RhZnCu4 [F-43m, no. 216], on the lattice of RhAuCu4 | MS-B86bl | N(E) within ~0.2 eV of EF 0.467 states/eV per atom
AgBi2AsS2 [I-4m2, no. 119], at 1 GPa | TASK | N(E) within ~0.2 eV of EF 0.181 states/eV per atom
Pd5Ag3 [Cmmm, no. 65], +1.6% uniaxial strain along [010], other dimensions held | HISS | N(E) within ~0.2 eV of EF 0.383 states/eV per atom | E_strained − E_unstrained 2.042 meV atom⁻¹ | σ (uniaxial, tension positive) 2.654 GPa
ZrTaNb2 [Fm-3m] | LDA | N(E) within ~0.2 eV of EF 1.615 states/eV per atom | mean Fermi speed 4.632 10⁵ m/s
TaNbSi3C5 [P3m1, no. 156], at 3 GPa | HSE06 (remark: doubtful: the average over energy may be far from the value at the Fermi level itself, and can even change the other way) | N(E) within ~0.2 eV of EF 0.255 states/eV per atom
AuCu7 [Fm-3m] | r2SCAN | N(E) within ~0.2 eV of EF 0.295 states/eV per atom
HfTaSi [P4/nmm, no. 129] | HSE06 | N(E) within ~0.2 eV of EF 0.313 states/eV per atom
HfGe [Fm-3m] | r²SCAN-L | N(E) within ~0.2 eV of EF 0.229 states/eV per atom | mean Fermi speed 5.552 10⁵ m/s
MgZnGa6 [P4/mmm] | BLYP | N(E) within ~0.2 eV of EF 0.362 states/eV per atom
GeSi6C [P-42m, no. 111] | MS2 | N(E) within ~0.2 eV of EF 0.020 states/eV per atom
CaPtGe [Imm2, no. 44], at 1.5 GPa | r2SCAN | N(E) within ~0.2 eV of EF 0.336 states/eV per atom
quaternary Heusler MnCoNiSn [F-43m] | AM05 | N(E) within ~0.2 eV of EF 0.874 states/eV per atom | mean Fermi speed 3.250 10⁵ m/s | spin polarization ratio near the Fermi energy -44.42 % | largest local magnetic moment (spin contribution) 3.318 Bohr magnetons
ordered HgGe0.5Si0.5As2 [I-42m, no. 121], on the lattice of Cd2GeSiAs4 | HSE06 | N(E) within ~0.2 eV of EF 0.060 states/eV per atom
HfNbRuZn [I4/mmm] | r²SCAN+SOC | N(E) within ~0.2 eV of EF 0.688 states/eV per atom
Ca2RuN2 [I4/mmm, no. 139] | PBEsol | N(E) within ~0.2 eV of EF 0.562 states/eV per atom | unscreened plasma energy averaged over polarisation directions 3.140 eV | basal-plane Drude plasma energy ħω_p 3.138 eV | ωp ∥ c 3.144 eV | mean ρ0 × λ over crystal directions 17.39 10⁻¹⁶ Ω m² | ρ0λ within the basal plane 18.52 10⁻¹⁶ Ω m²
TiNbAu [P4/nmm] | r2SCAN | N(E) within ~0.2 eV of EF 0.880 states/eV per atom | unscreened plasma energy averaged over polarisation directions 4.733 eV | basal-plane Drude plasma energy ħω_p 5.161 eV | ωp ∥ c 3.732 eV | mean ρ0 × λ over crystal directions 9.373 10⁻¹⁶ Ω m² | ρ0λ within the basal plane 7.673 10⁻¹⁶ Ω m²
MgZrZn [P4/nmm, no. 129], +3.6% biaxial strain in the (001) plane, other dimensions held | PBEsol | N(E) within ~0.2 eV of EF 0.677 states/eV per atom | E_strained − E_unstrained 23.66 meV atom⁻¹ | ⟨σ∥⟩ (tension positive) 4.849 GPa
fct iron platinum, at 12 GPa | PBEsol | N(E) within ~0.2 eV of EF 0.638 states/eV per atom | mean Fermi speed 5.131 10⁵ m/s | spin polarization ratio near the Fermi energy -23.07 % | largest local magnetic moment (spin contribution) 2.814 Bohr magnetons [observed: FePt (P4/mmm): ordered moment 2.8 μB (for Fe, by neutron diffraction, on a bulk sample)]
SrCu2Ge [R-3m, no. 166] | HSE06 | N(E) within ~0.2 eV of EF 0.231 states/eV per atom | mean Fermi speed 8.386 10⁵ m/s
L21 TaNi2Ga | PBEsol | N(E) within ~0.2 eV of EF 0.548 states/eV per atom | mean Fermi speed 3.641 10⁵ m/s
Hf3NbRh2 [P4/mmm, no. 123] | HSE06 | N(E) within ~0.2 eV of EF 0.621 states/eV per atom
Ti2AuAg3 [P4mm] | PBEsol | N(E) within ~0.2 eV of EF 0.589 states/eV per atom | spin polarization ratio near the Fermi energy 23.49 % | stiffness matrix element C11 152.4 GPa | stiffness matrix element C12 163.2 GPa | stiffness matrix element C13 104.8 GPa | stiffness matrix element C33 235.6 GPa
ScIrAg6 [Fm-3m, no. 225] | vdW-DF-C09 (remark: doubtful) | N(E) within ~0.2 eV of EF 0.534 states/eV per atom
CuGeBiTe [R3m, no. 160] | HSE06 | N(E) within ~0.2 eV of EF 0.083 states/eV per atom
Mo6CuAl [Pm-3, no. 200] | HSE06 (remark: doubtful) | N(E) within ~0.2 eV of EF 0.346 states/eV per atom
GaAlNP [R3m, no. 160] | r²SCAN+SOC | N(E) within ~0.2 eV of EF 0.055 states/eV per atom
ZnMoN2 [P63mc, no. 186], +1% biaxial strain in the (10-10) plane | optB86b-vdW | N(E) within ~0.2 eV of EF 0.037 states/eV per atom
Hf2IrPtCu2Al2 [P-4m2, no. 115] | HSE06 | N(E) within ~0.2 eV of EF 0.403 states/eV per atom
Ba2SnNbO6 [Fm-3m], on the lattice of Ba2SnBiO6 | vdW-DF-cx | N(E) within ~0.2 eV of EF 0.189 states/eV per atom
SnCd4Se2Te3 [R3m, no. 160] | HSE06 | N(E) within ~0.2 eV of EF 0.117 states/eV per atom
RuCu2Ag [P3m1, no. 156] | LDA | N(E) within ~0.2 eV of EF 0.828 states/eV per atom | mean Fermi speed 4.191 10⁵ m/s
Ta3W2Mo [Cmm2, no. 35] | TM | N(E) within ~0.2 eV of EF 0.731 states/eV per atom